crystal; space group; case; theory; remark; result; lab value
AlB5N4Sb2; P3m1; -; r2SCAN; -; density of electronic states g(E) within roughly 0.4 eV on either side of the Fermi level 0.353 states/eV per atom; -
NbO4W; Cmmm; under 2 GPa pressure; PBE; -; density of electronic states g(E) within roughly 0.2 eV on either side of the Fermi level 0.491 states/eV per atom; -
CuPt-ordered In2AsSb; R3m; -; PBEsol; doubtful: it includes the strain energy of another functional's geometry; E_form -0.11 eV/atom; -
ordered Mg0.5Cd0.25Zn0.25S; P4mm; -; PBEsol; -; average volume per atom 17.7 Å3/atom; -
ordered In0.8Ga0.2P0.8As0.2; Cm; ε_biax = +2% in the (001) plane, all other strains zero; PBEsol; doubtful: the gap is so narrow that the bands may be inverted; hole effective mass (harmonic mean over directions) 0.062 m_e; -
wurtzite gallium phosphide; -; +1% biaxial strain parallel to (10-10); GW (G₀W₀@PBEsol); -; theoretical minimum direct band gap 2.100 eV; GaP (wurtzite, P63mc): band gap 2.13 eV (nanostructure, 4 K)
ordered VTa0.5Nb0.5O4; Pm; (010)-layered antiferromagnetic order; vdW-DF-C09; -; net spin moment 0.00 μB per atom; -
AgZr; R-3m; -; PET-MAD-S 1.6 (machine-learned potential); -; average volume per atom 20.4 Å3/atom; AgZr (P4/nmm): volume 19.85 Å³/atom (diffraction)
hexagonal magnesium diboride; -; ε_[1-100] = +4.5%, uniaxial; PBEsol+D3(BJ); without LO-TO splitting; highest-frequency Γ mode without LO–TO splitting 696 1/cm; -
melilite-type Ge2MgO7Sr2; -; -; LAK; doubtful: it includes the strain energy of another functional's geometry; E_form -2.71 eV/atom; -
GeS2; P42/nmc; -; PBE+D3(BJ); doubtful; static relative permittivity 9.6; -
Gd3Ni13C2; P6/mmm; -; PBE+U; -; E_form -0.25 eV/atom; -
layered lithium niobite; -; +1% biaxial strain parallel to (0001); HSE06@PBE; -; theoretical bandgap 2.30 eV; -
ordered PbZr0.5Ti0.5O3; Pmm2; -1% biaxial strain parallel to (100); PBEsol; -; "unit-cell edge length a 4.034 angstrom; cell parameter along the b axis 7.855 angstrom; c lattice constant 4.221 angstrom; density ρ 8.063 g/cm³; average distance from each atom to its closest neighbor 2.030 angstrom; shortest O–X distance (X in the first shell) 1.769 angstrom"; -
TaO2F; P42/mmc; at 1.5 GPa; HSE06@PBE; -; theoretical bandgap 3.90 eV; TaO2F (perovskite-type with empty A site, Pm-3m) at ambient pressure: band gap 4.1 eV (powder, diffuse reflectance)
TlGaTeSe; Ima2; -; PBEsol; -; "unit-cell edge length a 6.555 angstrom; cell parameter along the b axis 8.214 angstrom; c lattice constant 8.178 angstrom; density ρ 7.250 g/cm³; average distance from each atom to its closest neighbor 2.704 angstrom"; -
O3ScY; R-3c; constrained to the ScLuO3 lattice; r2SCAN; -; theoretical bandgap 4.17 eV; O3ScY (amorphous): band gap 6.0 eV (film)
PbSi; P6_3/mmc; -; PBEsol; -; E_form 0.53 eV/atom; -
Ni3PtSi4; R3; -; PET-OMat-S (machine-learned potential); -; E_form -0.36 eV/atom; -
HfO6Si2; C222; +5.4% shear, axes [100] and [010]; LDA; -; "E_strain 3.847 meV/atom; shear stress σs 1.383 GPa"; -
WMoAl10; P312; -; PBE; -; average volume per atom 15.5 Å3/atom; -
lanthanum scandate; P3m1; constrained to the LaYO3 lattice; RPBE; -; theoretical bandgap 3.30 eV; unstrained LaScO3 (Pnma): band gap 6.0 eV (onset of optical conductivity)
MnBi; P63/mmc; -; PBEsol; -; average volume per atom 21.7 Å3/atom; volume 24.50 Å³/atom (diffraction)
ordered Mg0.25Zn0.75O; Pmm2; uniaxial [100] strain of +1.6%, laterally clamped; PBEsol; -; "E_strain 2.031 meV/atom; longitudinal stress in uniaxial tension (+) or compression (−) 3.266 GPa"; -
double perovskite barium magnesium tungstate; Fm-3m; +1.6% biaxial strain parallel to (001); CHGNet 0.3.0 (machine-learned potential); -; "E_strain 2.922 meV/atom; ⟨σ∥⟩ (tension positive) 2.057 GPa"; -
Hg3SSeTe; P3m1; +1.6% biaxial strain parallel to (0001); PET-OMat-S (machine-learned potential); -; average volume per atom 32.1 Å3/atom; -
B1 thallium chloride; -; -; GW (G₀W₀@LDA); -; theoretical bandgap 3.79 eV; TlCl (CsCl structure, Pm-3m): band gap 3.25 eV (4.2 K, indirect, X6+ to R6-)
BeCo2Ti; Fm-3m; -; LDA; -; average Fermi velocity 3.361 10⁵ m/s; -
BaIn2; P4/nmm; -4.5% uniaxial strain along [110], other dimensions held; PBEsol; -; frequency of the lowest Γ-point optical mode (negative values denote imaginary frequencies) 51.93 1/cm; -
WP; P-6m2; -; PBE; -; average volume per atom 14.7 Å3/atom; WP (Pnma): volume 14.39 Å³/atom (diffraction)
ordered In0.5Ga0.5P0.5As0.5; R3m; +2% biaxial strain parallel to (0001); PBE; -; strain perpendicular to the (0001) plane -0.932 %; -
K2Be2AsSb; P-6m2; -; LDA; doubtful; K0 44 GPa; -